Simulation summary

* TaVGe (No. 189): optPBE-vdW net magnetic moment 0.4 μB per atom
* scheelite-type TcCsO$_{4}$ (No. 88): SevenNet-l3i5 (machine-learned potential) formation energy -1.7 eV per atom
* TlRbS(110) surface (No. 12), 8.4 Å film: DFT (LDA) electron affinity 2.3 eV
* CdZn5Se6 (C222), Fe substituting for Zn (site 1 of 3), 1 in 10: hybrid DFT (HSE06) calculated widest gap near the Fermi level 2.155 eV, calculated gap between filled and empty levels 2.155 eV, net spin moment of the cell 4 μB, largest spin moment on one atom 3.547 μB [measured: undoped CdZn5Se6 (alloy, F-43m): band gap 2.43 eV (295 K, free-exciton photoluminescence)]